Calculated properties

monoclinic AlCoCl6 (C2) / r2SCAN+rVV10 / atomic volume: 21 Å³ per atom
L11 CuPt / BLYP / average DOS within approximately ±0.2 eV of the Fermi level: 0.464 states/eV per atom / mean magnitude of the group velocity on the Fermi surface: 6.968 10⁵ m/s
monoclinic GeCl2Br2 (C2/c), at 3 gigapascals / r2SCAN+D3(BJ) / calculated band-gap energy: 3.5 eV
Ba4Al2Ge2AsP (Pm) / r²SCAN (remark: doubtful) / optical reflectance for 589 nm light: 39.92 % / 589 nm refractive index: 3.752 / optical constant k at λ = 589 nm: 1.549 / 193 nm refractive index: 1.270
La2ZnIrO6 (P21/c) / r²SCAN / maximum local spin moment: 0.641 μ_B; vs experiment: ordered moment = 0.87 μB (monoclinic double perovskite, for Ir, 1.8 K, neutron powder diffraction)
cubic HfC12 (Fm-3m) / PET-OMAD-S (machine-learned potential) / atomic volume: 7 Å³ per atom
rhombohedral SnMnAgTlI6 (R3) / PBEsol / harmonic average of the effective mass of holes over crystal directions: 0.611 m_0 / maximum local spin moment: 4.271 μ_B / median optical transition energy E_med: 3.963 eV
RuCo4Ni (P3m1) / PBEsol / average DOS within approximately ±0.2 eV of the Fermi level: 1.011 states/eV per atom / spin polarisation near the Fermi level: -39.83 % / maximum local spin moment: 1.637 μ_B / m_L (most magnetic element): 0.067 μ_B
Ta3MoCo2Cu2 (P4mm) / WC / total magnetic moment per atom: 0.2 μB per atom
tetragonal AgLi8 (I4/mmm) / r2SCAN-L / average DOS within approximately ±0.2 eV of the Fermi level: 0.451 states/eV per atom
tetragonal Ni3CoRu6 (P4mm) / PBEsol / atomic volume: 12 Å³ per atom
cubic Mo3V (Fm-3m), at 2.5 gigapascals / HISS / average DOS within approximately ±0.2 eV of the Fermi level: 0.361 states/eV per atom / mean magnitude of the group velocity on the Fermi surface: 8.549 10⁵ m/s
rhombohedral AlBSb2 (R3m) / optB86b-vdW (remark: doubtful: it includes the strain energy of another functional's geometry) / enthalpy of formation: 0.3 eV per atom
Hf6AlGa2N3 (C2/m) / r2SCAN+SOC (remark: doubtful: it includes the strain energy of another functional's geometry) / enthalpy of formation: -1.1 eV per atom
Sr2Nb2O7 (Cmc21), -0.8% uniaxial strain along [001] / PBEsol / calculated band-gap energy: 2.6 eV; vs experiment: unstrained Sr2Nb2O7 (layered perovskite, Cmc21): band gap = 3.9 eV
triclinic C18H10S4 (P-1) / r2SCAN+D3(BJ) / a-axis length: 7.259 angstrom / length of lattice vector b: 7.283 angstrom / c lattice constant: 8.138 angstrom / mass density: 1.530 g cm⁻³ / average nearest-neighbor distance ⟨d_NN⟩: 1.239 angstrom / shortest S–neighbor distance in the first coordination shell: 1.646 angstrom
cubic PtCr3 (Pm-3m) / PBEsol+SOC / average DOS within approximately ±0.2 eV of the Fermi level: 1.209 states/eV per atom
trigonal SnTi2SSe5 (P3m1), cell parameters taken from Hf2SnSSe5 / evGW0@r2SCAN / calculated band-gap energy: 1.0 eV
orthorhombic Mg3P2O8 (Cmce) / HSE06 / calculated minimum direct band gap: 7.502 eV
HfV4Mo (Cmmm) / r²SCAN / bulk modulus B: 176 GPa
monoclinic VHfS4 (C2/m) / r2SCAN+D3(BJ) / average DOS within approximately ±0.2 eV of the Fermi level: 0.328 states/eV per atom / spin polarisation near the Fermi level: 91.34 % / maximum local spin moment: 1.239 μ_B
tetragonal Ni9Co2Fe (P4/mmm) / EAM (force field) / bulk modulus B: 174 GPa
monoclinic C5H4Br2OS2 (C2/c), at 1 gigapascals / GLLB-SC / calculated minimum direct band gap: 3.641 eV
monoclinic Nb2ScO6 (P2_1/c) / MACE-MPA-0 (machine-learned potential) / G_H: 69.19 GPa / VRH-averaged elastic modulus E: 180.3 GPa / Voigt-Reuss-Hill Poisson ratio ν_VRH: 0.303 / aggregate compressional wave velocity V_P: 7.097 km s⁻¹ / v_t (polycrystal): 3.771 km s⁻¹ / Debye temperature from elastic wave velocities: 542.1 K